Within PBE0@PBE, hexagonal LiO in #194 is found to have a computed band gap of 5.21 eV. Experimentally, it has an optical gap of 3.0 eV (powder, 295 K, UV/Vis diffuse reflectance).

monoclinic W4S5Se3 in #6 (35% unlike-species pairs, Pm ordering) was studied in GFN1-xTB (tight binding), where its computed band gap equals 1.45 eV.

Within r2SCAN, TaTiSi2 in R-3m is found to have a computed band gap of 0.00 eV.

Within r²SCAN+rVV10, YS in Fm-3m (on the lattice of LaS) is found to have a computed band gap of 0.00 eV. In the lab, unstrained YS (Fm-3m) shows a band gap of 0 eV (a metal, no gap).

Within HSE06@PBE, orthorhombic MgZn3O4 in #38 is found to have a computed band gap of 2.97 eV. Experiment gives MgZn3O4 (alloy, P63mc) a band gap of 3.83 eV (film, optical absorption).

Within optB88-vdW, hexagonal YAgO3 in #185 (at 8 GPa) is found to have a computed band gap of 0.00 eV.

hexagonal PdSi in #194 was studied in PW91, where its computed band gap equals 0.00 eV. As measured, PdSi (B31, Pnma) has a band gap of 0 eV (a metal, no gap).

hexagonal Bi2GaInS6 in #187 was studied in HSE06@PBE, where its computed band gap equals 0.91 eV.